Simulation summary

compound; symmetry; case; lab value; method; remark; result
SnGe₃Si₂N₈; Pm, no. 6; -; -; HSE06; -; computed smallest direct gap 3.719 eV
CoSbO₄; I-4m2, no. 119; -; -; PBEsol; doubtful; largest spin moment on one atom 0.918 μB
Sr2MgWO6; I4/m; +1% biaxial strain in the (001) plane; unstrained Sr2MgWO6 (I4/m): optical gap 3.6 eV (at room temperature, from the onset of optical absorption); PBEsol; -; computed smallest direct gap 2.994 eV
GeBi₂Te₄; -; 2D sheet; -; rev-vdW-DF2; doubtful; ionization energy 4.84 eV
Hf₂S₂SeTe; P3m1, no. 156; -; -; rev-vdW-DF2; -; density of states within about 0.2 eV of the Fermi level 0.350 states/eV per atom
GeSi2N4; Pm; at 10 GPa; -; PBE; -; computed smallest direct gap 4.033 eV
PbTi₂SnO₆; P4/mmm, no. 123; at 4.5 GPa; -; PBE+U; doubtful; mean electron effective mass 0.70 m_e
MoNb₃O₈; Cm, no. 8; at 6 GPa; -; PBE; -; computed band gap 0.00 eV
CaSrZr₂O₆; Cmmm, no. 65; -; -; r2SCAN; -; mean electron effective mass 0.55 m_e
NbMo₂Se₄; C2/m, no. 12; +3% uniaxial strain along [001]; -; PBEsol; -; "longest distance from Se to its first shell of neighbours 2.753 Å; mean transverse strain -0.911 %"
ScBN2; P3m1; -; -; LAK; -; hole mass (harmonic mean over directions) 1.458 m_e
ZrVN₂; P4/mmm, no. 123; -; -; PBE; not the ground state; net magnetic moment 0.34 μB/atom
ZrSi3C2Ge2; P3m1; -; -; PET-MAD-S 1.6 (machine-learned potential); -; formation energy 0.07 eV/atom
Hf₃S₅Se; -; 2D sheet; -; PET-OMAD-S (machine-learned potential); -; mean in-plane Young's modulus of the sheet 69.09 N/m
2H-SiC; -; -; SiC (phase not stated): hole mass 1 m_e (mean value); SCAN; -; hole mass (harmonic mean over directions) 0.686 m_e
Li₂CaSiO₄; P3₁21, no. 152; -; Li2CaSiO4 (I-42m): volume 10.33 Å³/atom (diffraction); rigid-ion Morse (force field); -; volume 11.1 Å³/atom